hcp Ag in P6_3/mmc, no. 194 | SCC-DFTB (tight binding) | D(E) averaged from about 0.2 eV below to about 0.2 eV above EF 0.354 states/eV per atom | avg. Fermi velocity vF 10.75 10⁵ m/s
VHfN2 in P4/mmm, no. 123 | PW91 | D(E) averaged from about 0.2 eV below to about 0.2 eV above EF 0.671 states/eV per atom | avg. Fermi velocity vF 3.856 10⁵ m/s | spin polarization near the Fermi level 50.09 % | maximum local spin moment 1.350 μ_B
ordered Co2Hf0.5Zr0.5Si2 in C2/m, no. 12, (100) in-plane biaxial strain of +2%, no out-of-plane cell relaxation | optB88-vdW | D(E) averaged from about 0.2 eV below to about 0.2 eV above EF 0.605 states/eV per atom
In3Ga2Sb5 in R3m, +0.75% biaxial strain in the (0001) plane | PBEsol (remark: doubtful) | D(E) averaged from about 0.2 eV below to about 0.2 eV above EF 0.036 states/eV per atom
CuI in Fm-3m | LDA (remark: doubtful) | D(E) averaged from about 0.2 eV below to about 0.2 eV above EF 0.294 states/eV per atom
Ge in R-3m, no. 166 | LDA | D(E) averaged from about 0.2 eV below to about 0.2 eV above EF 0.409 states/eV per atom | avg. Fermi velocity vF 7.267 10⁵ m/s
NbHfSnPbO6 in F-43m, no. 216 | PBEsol | D(E) averaged from about 0.2 eV below to about 0.2 eV above EF 0.408 states/eV per atom
CuC2N2S2 in P-1, no. 2 | LDA | D(E) averaged from about 0.2 eV below to about 0.2 eV above EF 0.225 states/eV per atom
Re2YSiC in Cmcm, no. 63, [100] axis strained uniaxially by +1.5% | revPBE | D(E) averaged from about 0.2 eV below to about 0.2 eV above EF 0.429 states/eV per atom
AsSe in Fm-3m, no. 225 | PBE (remark: doubtful) | D(E) averaged from about 0.2 eV below to about 0.2 eV above EF 0.642 states/eV per atom | avg. Fermi velocity vF 12.74 10⁵ m/s
ZrMoP2Cl2, sheet | PBEsol | D(E) averaged from about 0.2 eV below to about 0.2 eV above EF 0.729 states/eV per atom | in-plane ⟨Y2D⟩ 52.07 N/m
Sn8AuPd in C222, no. 21, +0.75% biaxial strain parallel to (001) | PBEsol (remark: doubtful) | D(E) averaged from about 0.2 eV below to about 0.2 eV above EF 0.424 states/eV per atom | E_strain 0.954 meV/atom
PbGe2C in R3m | rev-vdW-DF2 | D(E) averaged from about 0.2 eV below to about 0.2 eV above EF 0.114 states/eV per atom
Fe5Rh4Ir in P4/m | AM05 | D(E) averaged from about 0.2 eV below to about 0.2 eV above EF 1.029 states/eV per atom | spin polarization near the Fermi level -73.15 % | maximum local spin moment 3.196 μ_B
B2 AlRu in Pm-3m, no. 221 | rev-vdW-DF2 | D(E) averaged from about 0.2 eV below to about 0.2 eV above EF 0.802 states/eV per atom | avg. Fermi velocity vF 5.553 10⁵ m/s | Voigt–Reuss–Hill shear modulus 107.0 GPa | Young's modulus E in the Hill approximation 273.4 GPa | elastic stiffness coefficient c11 319.6 GPa | elastic stiffness coefficient c12 148.0 GPa [experimental value: shear modulus = 106 GPa (polycrystal, experimental column of Table 8), Young's modulus = 267 GPa (B2)]
FeMnLa2O6 in R-3, no. 148, [0001] axis strained uniaxially by -1% | LDA (remark: not the ground state) | D(E) averaged from about 0.2 eV below to about 0.2 eV above EF 0.320 states/eV per atom | spin polarization near the Fermi level -100 % | maximum local spin moment 3.765 μ_B
Nb in Fm-3m | PBE | D(E) averaged from about 0.2 eV below to about 0.2 eV above EF 1.532 states/eV per atom | avg. Fermi velocity vF 4.894 10⁵ m/s | energy relative to bcc 323.8 meV/atom
VNb2TaN4 in R3m, no. 160, at 3 GPa | SCAN | D(E) averaged from about 0.2 eV below to about 0.2 eV above EF 0.583 states/eV per atom
NbLi4O4 in I4/m, no. 87, at 8 GPa | r2SCAN+rVV10 | D(E) averaged from about 0.2 eV below to about 0.2 eV above EF 0.027 states/eV per atom
Ru2ClBr5 in Amm2, -0.5% uniaxial strain along [100] | PBE+D3(BJ) | D(E) averaged from about 0.2 eV below to about 0.2 eV above EF 0.722 states/eV per atom | E_strain 0.093 meV/atom | uniaxial stress (tension positive) -0.422 GPa
hcp Cu | PW91 | D(E) averaged from about 0.2 eV below to about 0.2 eV above EF 0.334 states/eV per atom | avg. Fermi velocity vF 9.564 10⁵ m/s
RuZrPb2O6 in P4/mmm, no. 123 | PBE | D(E) averaged from about 0.2 eV below to about 0.2 eV above EF 0.487 states/eV per atom
HfWSe2Te2 in P-6m2, no. 187 | r2SCAN+D3(BJ) | D(E) averaged from about 0.2 eV below to about 0.2 eV above EF 0.261 states/eV per atom
In2NAs in P-4m2, no. 115, keeping the In2NP lattice | PBEsol (remark: doubtful) | D(E) averaged from about 0.2 eV below to about 0.2 eV above EF 0.138 states/eV per atom
Cu3InO2 in R-3m, no. 166 | LDA (VWN) | D(E) averaged from about 0.2 eV below to about 0.2 eV above EF 0.071 states/eV per atom
PtWS4 in P-6m2, no. 187, at 1.5 GPa | rev-vdW-DF2 | D(E) averaged from about 0.2 eV below to about 0.2 eV above EF 0.546 states/eV per atom
SnBi5 in P-62m | PBE (remark: doubtful) | D(E) averaged from about 0.2 eV below to about 0.2 eV above EF 0.614 states/eV per atom
WGe2 in I4/mmm, no. 139 | r2SCAN | D(E) averaged from about 0.2 eV below to about 0.2 eV above EF 0.209 states/eV per atom | avg. Fermi velocity vF 4.773 10⁵ m/s
WTiPS in P-6m2, no. 187 | LDA | D(E) averaged from about 0.2 eV below to about 0.2 eV above EF 0.735 states/eV per atom
Pt2Al3 in P-3m1, at 16 GPa | PBEsol | D(E) averaged from about 0.2 eV below to about 0.2 eV above EF 0.165 states/eV per atom
MnP-type NiSi in Pnma, no. 62, [010], [100] shear strain component = +1.5% | PBE | D(E) averaged from about 0.2 eV below to about 0.2 eV above EF 0.265 states/eV per atom
A15 PtNb3 in Pm-3n, no. 223, at 8 GPa | WC | D(E) averaged from about 0.2 eV below to about 0.2 eV above EF 1.177 states/eV per atom